Computed values

[PET-OMAD-S (machine-learned potential)] tetragonal CdMg₄Se₅ in I4̄m2: ΔHf = -1.1 eV per atom
[PET-OMAD-S (machine-learned potential)] orthorhombic LiC in Immm, -0.75% biaxial strain in the (100) plane: volume per atom = 11 Å³/atom; vs experimental value: unstrained LiC (Immm): volume = 11.99 Å³/atom (diffraction)
[hybrid DFT (HSE06)] Sn₂Ge₂P₂IBr, 2D slab: calculated Eg (direct) = 1.502 eV
[DFT (PBE)] rhombohedral AgSnTeSe in R3m: volume per atom = 26 Å³/atom
[PET-OMat-S (machine-learned potential)] hexagonal Ti₃Pt₃GeSi₂ in P6̄2m, +2% biaxial strain in the (0001) plane, other dimensions held: strain energy = 14.00 meV/atom, mean in-plane stress (negative in compression) = 6.809 GPa
[DFT (PBE)] hexagonal LaCeBr₆ in P6̄, -2% uniaxial strain along [11-20]: volume per atom = 32 Å³/atom
[GFN1-xTB (tight binding)] orthorhombic ScB₅As₆ in Amm2: volume per atom = 13 Å³/atom
[Stillinger-Weber (force field)] Cd4SSeTe2 in Pm, -1.5% biaxial strain in the (001) plane: volume per atom = 29 Å³/atom
[DFT (r2SCAN)] tetragonal MnRuPt₃Ni₃ in P4mm, +3% biaxial strain in the (001) plane: total magnetic moment per atom = 1.2 Bohr magnetons per atom
[DFT (r2SCAN)] high quartz (silicon dioxide), -2% biaxial strain in the (11-20) plane: cell length a = 5.014 angstrom, cell length c = 5.433 angstrom, calculated density = 2.481 g/cm3, mean nearest-neighbour (NN) spacing = 1.601 angstrom, shortest Si–neighbor distance in the first coordination shell = 1.599 angstrom, first-shell Si bond distance (max.) = 1.606 angstrom; vs experimental value: unstrained SiO2 (β-quartz, P6222): a = 4.999, c = 5.459 Å, density = 2.533 g/cm³
[SevenNet-l3i5 (machine-learned potential)] tetragonal Ca₅OTe₄ in I4/mmm: Voigt–Reuss–Hill shear modulus = 18.49 GPa, modulus of elasticity (Hill average) = 47.00 GPa, second-order elastic constant C11 = 60.56 GPa, second-order elastic constant C12 = 28.61 GPa, second-order elastic constant C13 = 16.23 GPa, second-order elastic constant C33 = 64.55 GPa
[GFN1-xTB (tight binding)] BAs in P63/mmc: compression modulus = 75 GPa; vs experimental value: BAs (cubic, F-43m): bulk modulus = 142 GPa (single crystal)